Computed values

| crystal | space group | theory | result | experiment |
|---|---|---|---|---|
| In3WTe2 | I4/mmm | MACE-MPA-0 (machine-learned potential) | volume 29 Å³/atom | - |
| spinel Hf3N4 | - | B3PW91 | theoretical band gap 2.3 eV | Hf3N4 (I-43d): band gap 1.8 eV (at an unstated temperature, by x-ray absorption and emission) |